First-principles data

## ordered ZrS1.25Se0.75, sheet, in-plane strain: +0.8%, biaxial
DFT-PBEsol results
remark: doubtful
mean electron effective mass: 0.43 m_e

## cubic KWO3 (potassium tungsten oxide) (space group Pm-3m)
r2SCAN+D3(BJ) results
volume: 12.0 Å³/atom

## tetragonal PbZrO2Se (space group P4/mmm)
B3LYP results
calculated smallest direct gap: 2.200 eV

## orthorhombic Ta2VC3 (tantalum vanadium carbide) (space group Immm)
LDA (VWN) results
density of states within about 0.2 eV of the Fermi level: 0.430 states/eV per atom

## SnGeS2Se2, sheet
DFT (LDA) results
remark: doubtful: it includes the strain energy of another functional's geometry
formation energy: -0.26 eV/atom

## orthorhombic Re3B (rhenium boride) (space group Cmcm)
CHGNet 0.3.0 (machine-learned potential) results
volume: 12.6 Å³/atom
lab value: volume = 12.21 Å³/atom (diffraction)

## InSbSe2Te (space group R3m)
PET-OMAD-S+D3(BJ) (machine-learned potential) results
formation energy: -0.28 eV/atom

## orthorhombic Fe-Ni compound Fe3Ni2 (space group Fmmm), biaxially strained by +0.5% in the (001) plane
MACE-MPA-0 (machine-learned potential) results
volume: 11.7 Å³/atom

## MoPt2-type VPt2
MACE-MPA-0 (machine-learned potential) results
formation energy: -0.54 eV/atom
lab value: formation enthalpy = -111.6 kJ/mol, or -0.3856 eV/atom (direct synthesis calorimetry at 1473 K)

## orthorhombic HfZrPdPtSi2 (space group Pmc21)
DFT-PBEsol results
volume: 15.9 Å³/atom

## PbO (lead(II) oxide), sheet
WC results
highest zone-centre vibration of the computed cell: 473.3 cm⁻¹

## monoclinic In2GaAlP4 (indium gallium aluminum phosphide) (space group Cm)
DFT-PBEsol results
volume: 22.7 Å³/atom

## hexagonal Eu-Ag compound EuAg5 (space group P6/mmm), biaxially strained by +1% in the (0001) plane
DFT-PBE results
strain normal to the (0001) plane: -0.816 %

## α-NaAlO2 (space group R-3m), +2.4% biaxial strain in the (0001) plane, other dimensions held
PBE+D3 results
calculated band gap: 4.46 eV

## ZrSnTe4 (zirconium tin telluride), sheet
DFT-r2SCAN results
density of states within about 0.2 eV of the Fermi level: 0.255 states/eV per atom

## Fe2CoNi (space group Imm2)
EAM (force field) results
volume: 11.3 Å³/atom

## α-ferric oxide (space group R-3c), FM
WC results
density of states within about 0.4 eV of the Fermi level: 1.223 states/eV per atom
spin polarisation near the Fermi level: -24.62 %
largest spin moment on one atom: 3.128 μB
lab value: Fe2O3 (α, corundum, R-3c): ordered moment = 5 μB (for Fe, approximate, neutron diffraction)

## monoclinic ScAlO3 (scandium aluminate) (space group C2/m), [100] axis strained uniaxially by -1.5%
PET-OMat-S+D3(BJ) (machine-learned potential) results
energy relative to the unstrained cell: 1.468 meV/atom
uniaxial stress, positive in tension: -2.726 GPa

## Sn3SiO8 (space group Cmmm)
DFT-PBEsol results
volume: 11.0 Å³/atom

## B2 cesium hydride
DFT-r2SCAN results
volume: 27.8 Å³/atom
lab value: CsH (Fm-3m): volume = 32.40 Å³/atom (diffraction)

## tetragonal BaCaNb2O6 (barium calcium niobium oxide) (space group P4/mmm), pressurized to 10 GPa
DFT (LDA) results
density of states within about 0.2 eV of the Fermi level: 0.236 states/eV per atom

## Si3C2Ge (space group Pmm2), +1.6% biaxial strain in the (010) plane, other dimensions held
DFT-PBEsol results
density of states within about 0.4 eV of the Fermi level: 0.147 states/eV per atom

## Sb2Se3, sheet
DFT-PBEsol results
ionization energy: 5.39 eV

## monoclinic ordered SnS0.5Se1.5 (space group C2)
DFT-PBE results
remark: doubtful: it relaxed to a cell whose proportions differ from the given one's by over 8%
mean electron effective mass: 0.30 m_e

## rhombohedral Zn2HfSnO6 (zinc hafnium tin oxide) (space group R3), ε = -1.5% along [0001], all other strain components zero
DFT-PBE results
mean distance to the nearest neighbour: 2.014 Å
shortest distance from Zn to its first shell of neighbours: 1.994 Å
longest distance from Zn to its first shell of neighbours: 2.012 Å

## monoclinic Sc4AlGaN6 (scandium aluminum gallium nitride) (space group C2/m)
DFT-PBE results
remark: without LO-TO splitting
highest zone-center phonon frequency: 659 cm-1

## orthorhombic ordered Ta0.5Nb0.5N (space group Imm2)
PW91 results
volume: 10.9 Å³/atom

## rhombohedral ordered NiGe0.25Si0.75 (space group R3), biaxially strained by +1% in the (0001) plane
DFT-PBE results
density of states within about 0.2 eV of the Fermi level: 0.364 states/eV per atom
energy relative to the unstrained cell: 1.642 meV/atom
mean in-plane stress, positive in tension: 2.232 GPa

## hexagonal InAlO3 (indium aluminum oxide) (space group P63/mmc)
DFT (LDA) results
calculated band gap: 2.26 eV

## hexagonal GaTe (gallium telluride) (space group P63/mmc)
DFT (LDA) results
remark: doubtful
density of states within about 0.2 eV of the Fermi level: 0.352 states/eV per atom
mean Fermi velocity: 7.361 10⁵ m/s

## VC (space group Fm-3m), on the lattice of TiC
DFT-r2SCAN results
density of states within about 0.2 eV of the Fermi level: 0.666 states/eV per atom
mean Fermi velocity: 4.170 10⁵ m/s

## rhombohedral Ag2Cr3SbO8 (space group R-3m)
DFT-r2SCAN results
largest spin moment on one atom: 2.950 μB